Computed values

| Crystal | Symmetry | System | Theory | Volume per atom [Å3/atom] | observed |
|---|---|---|---|---|---|
| SbAsI6 | R3, No. 146 | - | r2SCAN+rVV10 | 39.2 | - |
| Na2Li7As3 | P4/mmm, No. 123 | - | r²SCAN | 15.7 | - |
| Be2Os(CN)6 | P-3m1, No. 164 | - | r2SCAN+rVV10 | 17.1 | - |
| Tl2SeO3 | C2, No. 5 | - | r2SCAN+rVV10 | 19.9 | - |
| SrYS2 | P4/nmm, No. 129 | - | GGA-PBE | 24.1 | - |
| LaYSn6 | Fm-3m, No. 225 | - | r²SCAN | 26.8 | - |
| Li2PdSn2 | I4_1/amd, No. 141 | - | r²SCAN | 19.6 | - |
| TlAlO2 | I-42d, No. 122 | - | r²SCAN | 15.2 | TlAlO2 (R-3m): volume = 14.90 Å³/atom (diffraction) |
| NaLaSnI3Br3 | P3, No. 143 | - | GGA-PBE | 40.3 | - |
| ZrIrSn | P-62m, No. 189 | - | r²SCAN | 19.3 | volume = 18.88 Å³/atom (diffraction) |
| defect chalcopyrite HgIn2Te4 | I-4, No. 82 | - | r2SCAN+rVV10 | 35.1 | volume = 33.81 Å³/atom (diffraction) |
| K3Hg6Sn4F23 | C2/m, No. 12 | - | r²SCAN | 18.0 | - |
| KLa5Ti5O18 | R3, No. 146 | - | r²SCAN | 12.2 | - |
| LaF3 | P6_3/m, No. 176 | - | r²SCAN | 16.5 | LaF3 (P-3c1): volume = 13.74 Å³/atom (diffraction) |
| Na2AgVSe4 | I-42m | no spin | r2SCAN+rVV10 | 22.7 | - |
| Mg2Ti3CuBi3 | P6_3/mcm, No. 193 | - | r2SCAN+rVV10 | 20.5 | - |